With DFT (PBEsol), we obtain for tetragonal CHfNTi in #123 (+1.6% uniaxial strain along [001]) a cell length a of 3.143 Å, a unit-cell parameter c of 4.440 Å, a density of 9.554 g/cc, an average nearest-neighbor distance of 2.220 Å, a shortest Hf–neighbor distance in the first coordination shell of 2.220 Å and a longest Hf bond length in the first coordination shell of 2.223 Å.
With DFT (PBE), we obtain for orthorhombic ordered Pb2SnS2Te0.5Se0.5 in #38 (+1% biaxial strain in the (001) plane) a cell length a of 6.098 Å, a lattice parameter b of 6.103 Å, a unit-cell parameter c of 19.23 Å, a density of 6.500 g/cc, an average nearest-neighbor distance of 2.820 Å and a shortest Se–neighbor distance in the first coordination shell of 3.002 Å.
With DFT (PBE), we obtain for rhombohedral BaO3Ti in #160 a cell length a of 5.748 Å, a unit-cell parameter c of 7.097 Å, a density of 5.720 g/cc, an average nearest-neighbor distance of 2.058 Å, a shortest Ti–neighbor distance in the first coordination shell of 1.872 Å and a longest Ti bond length in the first coordination shell of 1.872 Å. Measurements on it find a = 5.655, c = 6.953 Å (diffraction). Measurements on BaO3Ti (phase not stated) find a density of 5.9 g/cm³ (described as isotropic).
Calculations on Ba2MnGe2O8 in P4bm with PBE+U yield a cell length a of 8.741 Å and a unit-cell parameter c of 5.469 Å.